Calculated properties

RPBE predicts that trigonal TiSiC2 [P3m1] has a calculated band gap of 0.86 eV.

SCAN gives hexagonal silicon dioxide [P6222] (remark: doubtful: it includes the strain energy of another functional's geometry) an energy relative to the C2221 structure of 0.89 meV/atom.

PBE+D3(BJ) predicts that hexagonal VMoS2Se2 [P-6m2] ((0001)-plane biaxial strain: +0.8%) has a strain normal to the (0001) plane of -0.312 %.

HSE06@PBE gives hexagonal Ba3SeTe2 [P-6m2] a calculated smallest direct gap of 2.810 eV.

PBE+D3(BJ) gives hexagonal tantalum diselenide [P63/mmc] (remark: without LO-TO splitting) a top optical phonon of 264 cm⁻¹.

PBE predicts that tetragonal LiVCl4 [I41md] (remark: doubtful) has a density of states within about 0.4 eV of the Fermi level of 0.506 states/eV per atom and a spin polarisation near the Fermi level of 100 %.

PBEsol gives monoclinic Cu7Zn [P2/m] (uniaxial strain ∥ [100]: -1%) (remark: doubtful) an energy relative to the unstrained cell of 0.603 meV/atom.

LDA predicts that WTaSi2 [P-6m2] has a density of states within about 0.2 eV of the Fermi level of 0.462 states/eV per atom and a mean Fermi velocity of 4.810 10⁵ m/s.

r2SCAN gives cubic BaMoO3 a calculated band gap of 0.00 eV.

r2SCAN+rVV10 gives tetragonal TiTaAl2 [P4/mmm] a volume of 16.2 Å³ per atom.

PBEsol+D3(BJ) gives trigonal Ga4TeSe2S [P3m1] a volume of 23.8 Å³ per atom.

Measurements on WO3 (P21/c) find a smallest direct gap of 3.5 eV (direct optical gap, photoelectrochemical). HSE06@PBE predicts that WO3 [Cmcm] has a calculated smallest direct gap of 3.017 eV.

GFN1-xTB (tight binding) predicts that orthorhombic AlB3N4 [Imm2] (at a pressure of 1 GPa) (remark: doubtful: it relaxed to a cell whose proportions differ from the given one's by over 8%) has a calculated smallest direct gap of 1.566 eV.

PBE predicts that Mn2CoP [I-4] has a largest spin moment on one atom of 2.920 μB.

r2SCAN+D3(BJ) gives orthorhombic SnGeS3Se [Ima2] a calculated band gap of 0.36 eV.

r2SCAN gives Cs2PdI6 [I4/mmm] (+1% biaxial strain in the (001) plane, other dimensions held) (remark: doubtful) a hole mass (harmonic mean over directions) of 1.057 m_e.

PBE+U gives monoclinic K2VF5 [C2/m] a largest spin moment on one atom of 1.890 μB.

HSE06@PBE predicts that monoclinic YGaAlN3 [Cm] (uniaxial strain ∥ [100]: -1.5%) has a calculated smallest direct gap of 3.875 eV.

PET-MAD-S 1.6 (machine-learned potential) gives hexagonal-diamond germanium [P63/mmc] (+3.6% shear, axes [11-20] and [0001]) an energy relative to the unstrained cell of 3.008 meV/atom and a shear stress of 1.169 GPa.

As measured, unstrained SrSnO3 (perovskite, Pnma) has an optical gap of 4.06 eV. TPSS gives SrSnO3 [Imma] (+1.5% biaxial strain in the (001) plane, other dimensions held) a calculated band gap of 1.52 eV.

When Si (Ia-3) is measured, a = 6.636 Å (powder) and the density is 2.559 g/cm³ (Si-III (gamma), cubic, metastable, after pressure release). PBE gives Si [Ia-3] a lattice constant a of 6.666 Å, a density of 2.519 g/cm³ and a mean distance to the nearest neighbour of 2.342 Å.

mBJ predicts that rhombohedral Zn2SnGeO6 [R3] has a mean electron mass of 0.31 electron masses.

MACE-MPA-0+D3(BJ) (machine-learned potential) predicts that orthorhombic AlB3N3P [Pmm2] has a volume of 10.9 Å³ per atom.

PBE gives rhombohedral In3AlO6 [R3] a static permittivity of 13.8.

PBEsol gives an atomically thin sheet of WSeTe (uniaxial Δa/a0 = +0.75%, with a the shortest lattice vector) (remark: doubtful) an ionization potential of 5.34 eV.

MACE-MPA-0 (machine-learned potential) gives monoclinic Pd3AgCu2Sn2 [Pm] ((001)-plane biaxial strain: -0.8%) an energy relative to the unstrained cell of 0.804 meV/atom and a mean in-plane stress, positive in tension of -0.972 GPa.

MACE-MPA-0 (machine-learned potential) gives orthorhombic TiGe3O8 [Cmmm] an energy of formation of -2.12 eV per atom.

PBE predicts that tetragonal MnCo [P4/mmm] ((110)-plane biaxial strain: -1%) has a net moment of 0.45 μB per atom.

WC gives Pb2MgBr6 [P-3m1] a hole mass (harmonic mean over directions) of 1.357 m_e.

PET-MAD-S 1.6 (machine-learned potential) predicts that rhombohedral HfNb3N4 [R-3m] has a lowest optical phonon at the zone centre (negative if imaginary) of -114.3 cm⁻¹.

In the lab, ZrSiO4 (I41/amd) shows a band gap of 7.1 eV (estimate from synchrotron-excited luminescence spectra). HSE06@PBE predicts that monoclinic zirconium orthosilicate [P21/c] has a calculated band gap of 4.61 eV.

MEAM (force field) gives hexagonal CoCu [P-6m2] (+1.6% biaxial strain in (10-10), no Poisson relaxation) an energy relative to the unstrained cell of 7.682 meV/atom and a mean in-plane stress, positive in tension of 6.334 GPa.